How well do first-principles methods describe C2H14N2Nd2O16S4 (P21/c)?

Volume: measured: 10.31 Å³/atom (293 K, diffraction) | calculated: r²SCAN+rVV10 10.16 Å³/atom